ordered Ta0.5Nb0.5C (P-6m2, No. 187), (11-20) surface, d_slab = 9.1 Å by DFT-PBEsol => electron work function 3.99 eV
In2H2ClF3 (Fmmm, No. 69) by DFT-PBE => density 3.635 g/cm^3, average nearest-neighbor distance 2.052 Å, lattice constant a 7.411 Å, b 8.502 Å, unit cell dimension c 9.400 Å, F–neighbour distance averaged over the 2 closest atoms 2.142 Å
Mg2GeSnN4 (Pc, No. 7) by optB88-vdW => harmonic mean of the directional hole effective masses 0.489 m₀
GaAlPSb (P3m1, No. 156), (11-20) surface, d_slab = 8.3 Å by DFT-PBE => VBM depth below vacuum 5.06 eV
fluorite-type Al2Cu, neutral missing aluminum atom (VAl), Cu-rich limit, 48-atom supercell by DFT-PBE => formation energy E_f 1.77 eV
In7AlAs6Sb2 (Pm, No. 6) by DFT-r2SCAN => lattice constant a 7.570 Å, b 4.357 Å, unit cell dimension c 14.48 Å
Tl3AsSe2S (Cm, No. 8), neutral thallium antisite on the arsenic site (TlAs), supercell of 28 atoms by DFT-PBE => calculated width of the largest electronic gap close to EF 0.621 eV, calculated HOMO-LUMO gap 0.621 eV
Ti2N2ClBr (Pmm2, No. 25), two-dimensional structure, 2 layers thick by PBE+D3(BJ) => average nearest-neighbor distance 2.174 Å, thickness t measured between outermost atomic centres 13.37 Å, mean interlayer spacing ⟨d⟩ 8.023 Å
ordered Ga0.5Al0.5N (Pmc2_1, No. 26), (010) surface, d_slab = 16.3 Å by DFT-PBE (remark: doubtful: it includes the strain energy of another functional's geometry) => surface formation energy 1.67 J/m2
zincblende BP (F-43m, No. 216), (110) surface, d_slab = 7.9 Å by DFT-PBE => VBM depth below vacuum 5.69 eV
CdHg3Te4 (P-43m) by Stillinger-Weber (force field) => maximum zone-centre phonon frequency ω_max of the modelled cell 186.6 cm-1, enthalpy of mixing ΔH_mix from the F-43m end members HgTe and CdTe 0.013 meV per atom
ZnSiCS (R3m), (11-20) surface, 6.6 Å film by DFT-PBEsol => VBM depth below vacuum 5.02 eV
rutile (TiO2), (001) surface, d_slab = 4.5 Å by DFT-PBE => VBM depth below vacuum 5.42 eV; vs measured: ionisation energy 7.57 eV (single crystal, (001) face, UPS work function plus XPS valence-band edge)
ilmenite-type MnSnO3 (R-3), neutral Mn interstitial, 40-atom cell by DFT-PBE => total spin moment per cell 4.927 μ_B, maximum spin magnetic moment on a single atom 4.405 μ_B
CuPt-ordered GaP0.5As0.5 (R3m, No. 160), (11-20) surface, d_slab = 3.9 Å by WC => calculated smallest valence-to-conduction band gap at the same k-point 1.853 eV; vs measured: GaP0.5As0.5 (alloy, F-43m): smallest direct gap 2.04 eV (polycrystal, 1e+17 carriers per cm³, 300 K, electroreflectance)
NaLiTa2O6 (R3), neutral He interstitial, 40-atom cell by HSE06@PBE => calculated width of the largest electronic gap close to EF 6.365 eV, calculated HOMO-LUMO gap 6.365 eV